Calculated properties

We ran revTPSS on La3RhCd3Sn2 in P-62m and found that its computed band gap is 0.00 eV.

When C₂H₆ISb in Pbca is calculated with DD-PBE0+SOC, the computed band gap is 4.17 eV.

We ran rVV10 on AuC₂N₃ in Cmcm and found that its computed band gap is 2.13 eV.

We ran DFT-HSE06 on Cd₃Fe₂Y₄ in P2/m (ferromagnetic (010) sheets with alternating magnetization) and found that its computed band gap is 0.00 eV.

We ran PBEsol0 on BaNiO₈Te₂ in R3̄ (parallel spins) (remark: doubtful) and found that its computed band gap is 3.05 eV.

When Hf2Ti4NiSb in Pm is calculated with SCAN+rVV10, the computed band gap is 0.00 eV.

We ran revTPSS on 4H-Ag in P63/mmc and found that its computed band gap is 0.00 eV. In experiments on Ag (Fm-3m), the band gap is 0 eV (a metal, no gap).

We ran HSE12s on AuMg₄Rh in Cmmm and found that its computed band gap is 0.00 eV.

We ran DFT-PBEsol on GeIrSi in Pnma and found that its computed band gap is 0.00 eV.

We ran HSE06+D3(BJ) on Cu₂O₄Sc₂Te₂Y in I4/mmm and found that its computed band gap is 0.00 eV.

We ran DFT-r2SCAN on AgCo₄Ti₃ in P3m1 and found that its computed band gap is 0.00 eV.

We ran DFT-HSE06 on K2AlH5 in P4/mmm and found that its computed band gap is 3.28 eV.

We ran HSE12s on AgOsSc₂ in P4/mmm and found that its computed band gap is 0.00 eV.

When C₄NbW₂Zr in C2/m is calculated with mBEEF, the computed band gap is 0.00 eV.

When FNa₃Te in Pm3̄m ((001) in-plane biaxial strain of +1%) is calculated with DSH, the computed band gap is 3.80 eV.

We ran GW (G0W0 from r2SCAN) on Ga₂In₂S₃Te₃ in Cm and found that its computed band gap is 1.16 eV.

We ran HSE06+D3 on C₁₄H₁₄Cl₂ZnN₂O in P1̄ and found that its computed band gap is 2.84 eV.

When LiMgP in P4/nmm is calculated with HSE12, the computed band gap is 0.63 eV. In experiments on LiMgP (cubic MgAgAs type (C1b, half-Heusler), F-43m), the band gap is 2.3 eV (powder, 300 K, UV-Vis diffuse reflectance).

When Ge₁₀PbSn₅ in P3m1 is calculated with optB88-vdW, the computed band gap is 0.00 eV.

When Ca5Ir3S12 in P-62m (+1.6% uniaxial strain along [1-100], other dimensions held) is calculated with optB88-vdW, the computed band gap is 0.00 eV.

When O₇Si₂Y₂ in Fd3̄m is calculated with DFT-HSE06, the computed band gap is 6.67 eV.

We ran DFT-PBEsol on KAgPtF6 in P312 (+2% biaxial strain in the (0001) plane) and found that its computed band gap is 2.10 eV.

We ran HISS on BFe₃ in I4̄2m ((001) in-plane biaxial strain of +3%) and found that its computed band gap is 0.00 eV.

When Cd₄Se₇Sn₄Te in Pmm2 (in the unit cell of Cd₄Zn₄Se₇Te) is calculated with SOGGA, the computed band gap is 0.00 eV.

When Bi2Se in P-3m1 (+1.5% shear strain between [11-20] and [1-100]) is calculated with HSE06+D3(BJ), the computed band gap is 0.00 eV.

When TaCoSi in R-3m is calculated with HISS+SOC, the computed band gap is 0.67 eV.

When NaPRb₂ in P6₃/mmc is calculated with B1WC, the computed band gap is 1.08 eV.

When ordered In₀.₅Ga₀.₅Se in R3̄m is calculated with DFT-HSE06, the computed band gap is 0.00 eV.

We ran DFT-HSE06 on Zn2SSe in I-42d and found that its computed band gap is 2.92 eV.

We ran DFT-r2SCAN on CoNb₂Ru₈Ta in Cm ((001) in-plane biaxial strain of -0.5%) and found that its computed band gap is 0.00 eV.

When Co₆HfSi₆TaTi in Fmm2 (at 10 GPa) is calculated with DFT-HSE06, the computed band gap is 0.00 eV.

We ran HSEsol on BIn₃N₄ in P6̄m2 and found that its computed band gap is 0.00 eV.